Compound; Symmetry; Case; Theory; Remark; Result; measured
BiSbTe; P3m1, #156; (112̄0) facet, 8.8 Å thick layer; GGA-PBE; doubtful: it includes the strain energy of another functional's geometry; surface energy γ 0.38 J m⁻²; -
W₂NbS₄Se₂; Cm, #8; chlorine incorporated on the sulfur sublattice (site 3 of 4), 12.5% Cl doping; r2SCAN+rVV10+SOC; -; near-Fermi-level density of states (DOS, window half-width ≈ 0.4 eV) 0.173 states/eV per atom; -
CdGeP₂ chalcopyrite; -; -; GGA-PBEsol; -; volume 22.2 A^3/atom; volume = 22.15 Å³/atom (diffraction)
ZrO2; Pca21; -; AM05; -; calculated smallest direct gap 3.828 eV; ZrO2 (monoclinic, P21/c): smallest direct gap = 5.3 eV (electron energy loss spectroscopy)
wurtzite LiBr; -; (101̄0) facet, 7.2 Å thick layer; PET-MAD-S 1.6+D3(BJ) (machine-learned potential); -; surface energy γ 0.28 J m⁻²; -
SnCuO₂; P4mm, #99; lithium incorporated on the copper sublattice, substituted fraction x = 1/8; MACE-MPA-0 (machine-learned potential); doubtful: it includes the strain energy of another functional's geometry; substitutional energy -2.55 eV; -
WGeSi; Cmcm; (001) surface, 11.5 Å film; r²SCAN; -; near-Fermi-level density of states (DOS, window half-width ≈ 0.2 eV) 0.561 states/eV per atom; -
HfSnO4; P2/c; (001) surface, 5.3 Å film; GGA-PBE; -; "mean NN distance 2.060 angstrom; distance between the top and bottom atomic planes of the slab 3.641 angstrom; shortest interatomic distance 2.054 angstrom"; -
ordered Si₁.₅Ge₁.₅N₄; C2, #5; -; B3LYP; -; calculated band-gap energy 4.86 eV; -
Ta; -; film with its surfaces parallel to the (111) planes, ~10 Å thick, outermost Ta replaced by Fe; GGA-PBEsol; -; "near-Fermi-level density of states (DOS, window half-width ≈ 0.2 eV) 1.447 states/eV per atom; electron spin polarization in an energy window around EF 7.73 %; largest atomic spin magnetic moment 1.626 μB"; -
KBi₂; Fd3̄m, #227; silver incorporated on the bismuth sublattice, substituted fraction x = 1/16; r²SCAN; doubtful: the k-mesh, or the interpolation on it, may be too coarse; substitutional energy 0.77 eV; -
HfTiTa2O8; I4/mmm; -; GGA-PBEsol; doubtful; "near-Fermi-level density of states (DOS, window half-width ≈ 0.4 eV) 0.581 states/eV per atom; electron spin polarization in an energy window around EF 24.39 %"; -
ilmenite-type CoTiO₃; -; -; PET-OMat-S (machine-learned potential); -; volume 10.5 A^3/atom; volume = 10.27 Å³/atom (diffraction)
ordered K₀.₅Na₀.₅I; R3̄m, #166; (112̄0) facet, 4.7 Å thick layer; r²SCAN; -; EA 1.52 eV; -
Ta₂Nb₄O₁₅; Cm, #8; -; GGA-PBEsol; -; "hole effective mass (harmonic mean over directions) 2.019 m_e; mixing enthalpy with respect to Cm Ta₂O₅ and Cm Nb₂O₅ -3.791 meV per atom"; -
Sn₂Pt₂Se₇S; -; 2D sheet; HSEsol; -; calculated band-gap energy 1.53 eV; -
RuO2; P42/mnm; Bi substituting for Ru, 12.5% Bi; r²SCAN; -; near-Fermi-level density of states (DOS, window half-width ≈ 0.4 eV) 0.574 states/eV per atom; -
ordered Mg₀.₈Zn₀.₂O; -; film with its surfaces parallel to the (100) planes, approx. thickness: 9 Å, orientation: {211} (parent cubic basis), substitution: Cd for outermost Mg; GGA-PBEsol; -; near-Fermi-level density of states (DOS, window half-width ≈ 0.2 eV) 0.539 states/eV per atom; -
Sb₂POCl; P4/nmm, #129; (100) facet, 7.8 Å thick layer; GGA-PBE; doubtful: it includes the strain energy of another functional's geometry; surface energy γ 0.08 J m⁻²; -
α-CsCl; Pm3̄m, #221; (110) facet, 8.6 Å thick layer; TPSS; -; calculated smallest direct gap 4.613 eV; bulk CsCl (Pm-3m): band gap = 8.3 eV
rock-salt HfN; Fm-3m; -; GGA-PBEsol; -; near-Fermi-level density of states (DOS, window half-width ≈ 0.4 eV) 0.301 states/eV per atom; -
TaVO5; P2/m; -; r²SCAN; -; average distance from Ta to its 5 nearest neighbors 1.929 angstrom; -
KNaGa3; I4/mmm; -; r²SCAN; doubtful: the cell and its end members may not have kept one structure; mixing enthalpy with respect to I4/mmm K₂Ga₃ and I4/mmm Na₂Ga₃ 11.54 meV per atom; -
GeSc2Se2Te2; Imm2; (100) surface, 5.6 Å film; GGA-PBEsol; -; EA 4.19 eV; -